Calculated properties

1. LaCu2Zn2 [I4/mmm]: HSE06 ΔE_f -0.24 eV per atom
2. SrAg2O2 [I41/amd]: r2SCAN+D4 computed minimum direct band gap 1.794 eV
3. LaAg2GeSi [I4mm, no. 107]: HSE06 lowest optical-branch frequency at the BZ center (negative for an imaginary mode) 87.61 1/cm
4. silicon disulfide (SiS2) [P42/nmc, no. 137]: PET-OMat-S+D3(BJ) (machine-learned potential) V/N 20.4 Å3/atom; vs expt.: SiS2 (I-42d): volume = 21.34 Å³/atom (diffraction)
5. titanium tungsten carbide Ti2W3C5 [Amm2, no. 38]: r2SCAN near-Fermi-level density of states (DOS, window half-width ≈ 0.2 eV) 0.646 states/eV per atom
6. Cd4S3Se [I4/mmm, no. 139], uniaxially strained by +1% along [100]: HISS computed minimum direct band gap 2.147 eV, E_strain 0.629 meV atom⁻¹, axial stress under uniaxial loading (tensile positive) 0.957 GPa
7. Cs2ZnGeCl6 [Fm-3m, no. 225]: PET-OMAD-S (machine-learned potential) (remark: without LO-TO splitting) highest phonon wavenumber at q = 0 (without LO–TO splitting) 266 1/cm
8. AlB2N2P [I-4m2, no. 119], uniaxially strained by +1.5% along [110]: r2SCAN lowest optical-branch frequency at the BZ center (negative for an imaginary mode) 273.2 1/cm
9. Rh5Pb intermetallic [P2/m, no. 10]: HSE06 computed bandgap 0.00 eV
10. ZnC4H4Se4 [C2, no. 5]: r2SCAN+D3(BJ)-ATM (remark: doubtful) hole conductivity effective mass (directional harmonic mean) 2.277 m_0
11. Ag2BC2 [I4/mmm], on the lattice of Mg2BC2: HSE06 (remark: without LO-TO splitting) highest phonon wavenumber at q = 0 (without LO–TO splitting) 1603 1/cm
12. gold indium telluride AuInTe4 [C2/m, no. 12], +3% (001) biaxial strain: PET-OMat-S (machine-learned potential) (remark: doubtful: the cell's symmetry or starting geometry may have kept it from a lower structure) lowest optical-branch frequency at the BZ center (negative for an imaginary mode) -55.64 1/cm
13. half-Heusler TiPtGe [F-43m, no. 216], external pressure of 10 GPa: SCAN V/N 16.3 Å3/atom
14. strontium magnesium platinum germanide SrMgPtGe2 [I-4m2, no. 119], +2.25% biaxial strain parallel to (001), zero out-of-plane strain: PBEsol near-Fermi-level density of states (DOS, window half-width ≈ 0.2 eV) 0.367 states/eV per atom, E_strain 10.22 meV atom⁻¹, ⟨σ_∥⟩ (tension positive) 3.374 GPa
15. strontium zinc oxide SrZn3O4 [Pm-3m, no. 221]: OFR2 near-Fermi-level density of states (DOS, window half-width ≈ 0.2 eV) 0.167 states/eV per atom
16. cesium gold chloride Cs4AuCl3 [Pm-3m, no. 221]: PBEsol ⟨ε_∞⟩ 2.914, directionally averaged long-wavelength refractive index 1.707, birefringence Δn (n_e − n_o) 0.000
17. VMo3 intermetallic [Fm-3m, no. 225]: PET-OMat-S (machine-learned potential) ΔE_f -0.09 eV per atom
18. MgAl2Se4 [I-42m], -1.5% biaxial strain in the (001) plane: LDA lowest optical-branch frequency at the BZ center (negative for an imaginary mode) 83.38 1/cm, ⟨ε_∞⟩ 5.890, directionally averaged long-wavelength refractive index 2.427, birefringence Δn (n_e − n_o) -0.078
19. Sn2GeSi [P3m1, no. 156]: PBEsol near-Fermi-level density of states (DOS, window half-width ≈ 0.2 eV) 0.170 states/eV per atom, Voigt–Reuss–Hill shear modulus 26.58 GPa, Young's modulus (Voigt–Reuss–Hill average) 68.63 GPa, elastic constant C11 86.83 GPa, elastic constant C12 43.24 GPa, elastic constant C13 28.60 GPa
20. indium vanadate (InVO4) [Pnc2, no. 30]: PBEsol (remark: without LO-TO splitting) highest phonon wavenumber at q = 0 (without LO–TO splitting) 862 1/cm; vs expt.: InVO4 (Cmcm): highest zone-centre phonon = 918 cm⁻¹ (Raman)
21. SrPdCu4 intermetallic [P-6m2, no. 187]: HSE06 V/N 16.8 Å3/atom
22. CaOCl [C2/m]: optB88-vdW ΔE_f -2.60 eV per atom
23. SrCuGa3 intermetallic [I4mm, no. 107]: PBEsol ΔE_f -0.41 eV per atom
24. CuAg2C3N3S3 [Cm]: HSE06 ΔE_f 0.17 eV per atom